First-principles data

compound; space group; case; theory; remark; result; observed
Ta2Fe4GaAl; R-3m; -; r2SCAN meta-GGA; -; "density 11.26 g/cm³; energy above competing phases 30 meV/atom; cohesive energy 5.33 eV/atom"; -
ZrTc4Ge3; Im-3m; -; r2SCAN meta-GGA; -; formation energy -0.2 eV per atom; -
RbZn2Sb2; I4/mmm; -; phonons alone in PBEsol, at 300 K, with spin-orbit coupling; -; "phonon-limited resistivity at 300 K, with spin-orbit coupling 36.02 μΩ cm; mean free path of electrons at 300 K, with spin-orbit coupling 7.7 nm"; -
Sc2Pt2SnTe(100) slab; I-42d; -; r2SCAN meta-GGA; -; surface energy 1.2 J/m²; -
SrZnSb2; Pnma; -; r2SCAN+rVV10; -; net magnetic moment 0.0 μB per atom; -
InSi2P; Pmn21; -; r2SCAN, of the electrons alone, at long wavelengths; -; "birefringence 0.147; refractive index 3.325"; -
K7GaAs2; Immm; wavelength: 555, thickness: 200; r2SCAN meta-GGA; -; contrast of the reflectance between polarisations at 555 nm 4 points; -
MoTeSe; R3m; -; optB88-vdW; -; net magnetic moment 0.0 μB per atom; -
HoMgRuH6; F-43m; -; linear response in r2SCAN; -; electron-phonon coupling λ 1.30; -
MoO3; P63; -; HSEsol; -; calculated band gap 3.6 eV; MoO3 (orthorhombic alpha-MoO3, Pnma): band gap = 3.2 eV
CdMnS2; P3m1; temperature: 300, mass of: Cd, mass: 200.6; Boltzmann equation in r2SCAN, with Cd's mass set to 200.6; without scattering by spins; "lattice thermal conductivity along b at 300 K by the Boltzmann equation in r2SCAN, with one element's mass changed 7.46 W/(m K); lattice thermal conductivity along c at 300 K by the Boltzmann equation in r2SCAN, with one element's mass changed 3.50 W/(m K)"; -
Ba8CdSnSb6O24; I-4m2; -; r2SCAN+rVV10; -; volume 15 Å³ per atom; -
LiScO2; Pnma; -; HSE06 hybrid DFT; -; calculated least direct gap 5.90 eV; -
Fe3Rh2Ir3; P4/mmm; (001) surface; r2SCAN meta-GGA; -; surface energy 2.7 J/m²; -
Co8As; I4/mmm; -; r2SCAN meta-GGA; -; bulk modulus 158 GPa; -
Cu2BeGeSe4; I-42m; -; r2SCAN meta-GGA; -; volume 20 Å³ per atom; -
MgSn2O5; Cmc21; -; HSE06 hybrid DFT; -; formation energy -1.9 eV per atom; -
V2GaN; P63/mmc; -; r2SCAN meta-GGA; -; "density 6.61 g/cm³; energy above competing phases 7 meV/atom; cohesive energy 5.11 eV/atom; states at Fermi level 0.68 per eV per atom"; -
Be9O6N2; P63/mmc; temperature: 300, grain: 20; r2SCAN meta-GGA; -; "mean lattice thermal conductivity with one isotope of each element at 300 K by the Boltzmann equation in r2SCAN 114.38 W/(m K); share of the heat-carrying phonons' scattering that is by four-phonon collisions at 300 K by the Boltzmann equation in r2SCAN 4.3 %; free path beyond which half of the heat is carried at 300 K by the Boltzmann equation in r2SCAN 53.4 nm"; -
In2SiTe; I-42d; -; HSE06 hybrid DFT; -; calculated least direct gap 1.10 eV; -
Sr3ZnSi2O8; C2/c; -; r2SCAN meta-GGA; -; "density 4.73 g/cm³; energy above competing phases 32 meV/atom; cohesive energy 5.81 eV/atom"; -
Rb3Y2ScSe3S3; Cm; -; HSE06 hybrid DFT; -; calculated band gap 2.8 eV; -
Ba2ScTaO6; Fm-3m; temperature: 300; Boltzmann equation in PET-MAD, on a structure that the potential relaxed and DFT didn't; -; "share of the lattice thermal conductivity that is tunnelling between modes at 300 K by the Boltzmann equation in a learned potential 4.88 %; share of the heat-carrying phonons' scattering that is by four-phonon collisions at 300 K by the Boltzmann equation in a learned potential 11.1 %; free path beyond which half of the heat is carried at 300 K by the Boltzmann equation in a learned potential 16.4 nm; lattice thermal conductivity along a at 300 K by the Boltzmann equation in a learned potential 7.68 W/(m K); lattice thermal conductivity along b at 300 K by the Boltzmann equation in a learned potential 7.68 W/(m K); lattice thermal conductivity along c at 300 K by the Boltzmann equation in a learned potential 7.68 W/(m K)"; -
MgMnTeO6; P42nm; -; HSE06 hybrid DFT; -; "largest atomic moment 2.62 μB; magnetisation 0.38 T; lead of parallel spins over the best other order 2 meV per magnetic atom"; -
V2Mn5Co2Al3(001) slab; I-4m2; -; r2SCAN meta-GGA; -; surface energy 2.1 J/m²; -
Ca4LuO(BO3)3; Cm; -; r2SCAN meta-GGA; -; net magnetic moment 0.0 μB per atom; -
CuPd4O5; Ama2; temperature: 300; Boltzmann equation in PET-MAD, on a structure that the potential relaxed and DFT didn't; -; "mean lattice thermal conductivity at 300 K by the Boltzmann equation in a learned potential 33.46 W/(m K); lattice thermal conductivity in its best direction at 300 K by the Boltzmann equation in a learned potential 36.54 W/(m K); lattice thermal conductivity in its worst direction at 300 K by the Boltzmann equation in a learned potential 30.09 W/(m K); ratio of the best direction's lattice thermal conductivity to the worst's at 300 K by the Boltzmann equation in a learned potential 1.21; mean lattice thermal conductivity with one isotope of each element at 300 K by the Boltzmann equation in a learned potential 35.46 W/(m K); mean width of the phonons, as a share of their frequency, at 300 K by the Boltzmann equation in a learned potential 0.61 %"; -
Co4AlSi6P; P-43m; -; r2SCAN meta-GGA; -; "shear modulus 67 GPa; Young's modulus 179 GPa"; -
MgNiO2; Imma; -; r2SCAN+U; without scattering by spins; "lattice thermal conductivity along a at 300 K by the Boltzmann equation in r2SCAN+U 38.82 W/(m K); lattice thermal conductivity along b at 300 K by the Boltzmann equation in r2SCAN+U 38.36 W/(m K); lattice thermal conductivity along c at 300 K by the Boltzmann equation in r2SCAN+U 36.20 W/(m K); lattice thermal conductivity in its best direction at 300 K by the Boltzmann equation in r2SCAN+U 38.82 W/(m K); mean lattice thermal conductivity with one isotope of each element at 300 K by the Boltzmann equation in r2SCAN+U 38.74 W/(m K)"; -
BaCuO2; Cmcm; -; r2SCAN+U; -; "largest atomic moment 0.57 μB; magnetisation 0.00 T; lead of parallel spins over the best other order -4 meV per magnetic atom"; -
Ba2Zn2BrF7; P21/m; -; r2SCAN meta-GGA; -; "density 5.26 g/cm³; energy above competing phases 11 meV/atom; cohesive energy 4.42 eV/atom"; -
NaLa3O4; Pm-3m; -; r2SCAN meta-GGA; -; "width of the clear window above the lowest plasmon 0.51 eV; width of the hyperbolic range of photon energy 0.00 eV; chroma C* 81; lightness L* 72; redness a* 17; yellowness b* 80"; -